GGA-PBEsol gives chalcopyrite AgInSe2 (space group I-42d, no. 122) (+0.5% biaxial strain in the (110) plane) a min. optical phonon freq. at Γ (imag. as negative) of 27.23 1/cm. HSE predicts that CdInPSe (space group R3m) has a lattice parameter a of 4.232 Å, a length of lattice vector c of 21.05 Å, a crystal density of 5.145 g/cm³, a mean NN distance of 2.576 Å and an average distance from Se to its 4 nearest neighbors of 2.659 Å. r²SCAN gives YAlWSe6 (space group P312, no. 149) a formation energy per atom of -0.9 eV/atom. GGA-PBEsol gives Sr2PbO4 (space group Pbam, no. 55) (remark: without LO-TO splitting) a highest phonon wavenumber at q = 0 (without LO–TO splitting) of 514 1/cm. SevenNet-l3i5+D3(BJ) (machine-learned potential) predicts that SrZnO2 (space group Cmcm, no. 63) (remark: without LO-TO splitting) has a highest phonon wavenumber at q = 0 (without LO–TO splitting) of 627 1/cm. r²SCAN predicts that VWCN (space group P3m1, no. 156) (+1.6% uniaxial strain along [11-20], other dimensions held) (remark: doubtful) has a resistivity ρ at 300 K of 27 μΩ cm. HSE gives SnCd5S2Te4 (space group Cm, no. 8) (on the lattice of SnGe5S2Te4) a calculated energy gap of 0.0 eV. PET-MAD-S 1.6 (machine-learned potential) gives Hf5Mo (space group Cmmm, no. 65) a G_VRH of 56.62 GPa, an aggregate Young's modulus Y (VRH) of 143.3 GPa, a Poisson's ratio ν_H in the Hill approximation of 0.265, a polycrystalline P-wave velocity of 3.699 km/s, a S-wave velocity of the polycrystalline material of 2.090 km/s and a θ_D from the mean sound velocity of 250.4 K. GGA-PBEsol gives MgCd3S2Se2 (space group R3m, no. 160) (-2% biaxial strain in the (0001) plane) a min. optical phonon freq. at Γ (imag. as negative) of 53.34 1/cm. In experiments on Mn3Sn (P63/mmc), the volume is 15.77 Å³/atom (diffraction). SevenNet-l3i5 (machine-learned potential) gives hexagonal Mn3Sn (space group P63/mmc) a cell volume per atom of 14 Å3/atom. SevenNet-l3i5+D3(BJ) (machine-learned potential) gives Ag2CdSiSe4 (space group I-42m, no. 121) (+1% uniaxial strain along [001], other dimensions held) a min. optical phonon freq. at Γ (imag. as negative) of 22.49 1/cm. RS-DDH predicts that BeNaAgSiSe4 (space group I-4, no. 82) (-1.6% uniaxial strain along [110]) has a calculated smallest direct gap of 2.884 eV. PET-OMAD-S (machine-learned potential) predicts that Cr3Si-type Mo3Al has a formation energy per atom of -0.2 eV/atom. Measurements on unstrained BaS2 (C2/c) find a volume of 29.04 Å³/atom (diffraction). r²SCAN gives BaS2 (space group I4/mcm, no. 140) (+0.5% biaxial strain in the (001) plane) a cell volume per atom of 28 Å3/atom. LDA gives RuB (space group I4_1md, no. 109) a cell volume per atom of 10 Å3/atom. GGA-PBEsol gives Zr6CB5 (space group P4/mmm, no. 123) (on the lattice of Zr6CN5) a N(E) within ~0.4 eV of E_F of 0.471 states/eV per atom.